We ran PBEsol on L10 FeNi in P4/mmm, no. 123 and found that its net magnetization is 1.6 μB per atom. As measured, FeNi (alloy, Fm-3m) has a saturation moment per atom of 1.64 μB (magnetic induction). We ran GW (G₀W₀@PBE) on LiCl in P63/mmc and found that its computed band-gap energy is 8.9 eV. Experimentally, LiCl (rock-salt, Fm-3m) has a band gap of 9.5 eV (approximate). We ran MACE-MPA-0 (machine-learned potential) on trigonal ordered CdS0.5Se0.5 in P3m1, no. 156 and found that its atomic volume is 28 Å³/atom. We ran r²SCAN on KCrBr3 in Pm-3m and found that its D(E) averaged from about 0.2 eV below to about 0.2 eV above EF is 0.152 states/eV per atom, its degree of spin polarisation around EF is 100 % and its maximum local spin moment is 3.824 Bohr magnetons. When tetragonal Ag4AuNiSn2 in P-4m2, no. 115 is calculated with PBEsol, the calculated density is 11.12 g/cm³, the mean nearest-neighbour distance is 2.832 Å, the lattice parameter a is 4.141 Å, the lattice parameter c is 8.051 Å and the average of the 12 shortest interatomic distances from the Au site is 2.853 Å. When tetragonal FeMnMo2 in P4/mmm, no. 123 is calculated with MACE-MPA-0 (machine-learned potential), the formation enthalpy is 0.1 eV per atom. When hexagonal As2BGa in P-6m2, no. 187 is calculated with rev-vdW-DF2, the D(E) averaged from about 0.2 eV below to about 0.2 eV above EF is 0.040 states/eV per atom. When L12 AuFe3 is calculated with PBEsol, the formation enthalpy is 0.2 eV per atom. When rhombohedral HfN4NbZr2 in R3m, no. 160 (-0.75% strain applied along the [0001] axis) is calculated with MACE-MPA-0 (machine-learned potential), the elastic strain energy is 0.512 meV/atom and the σ_uniaxial (tensile > 0) is -1.854 GPa. We ran PBEsol on hexagonal AsCu3P in P-6m2, no. 187 and found that its atomic volume is 17 Å³/atom. When triclinic CrFe2O8Si2 in P-1, no. 2 is calculated with PBE+U, the net magnetization is 0.1 μB per atom. We ran GFN1-xTB (tight binding) on orthorhombic BN in Fmm2, no. 42 and found that its atomic volume is 9 Å³/atom. Experiment gives BN (F-43m) a volume of 5.91 Å³/atom (diffraction).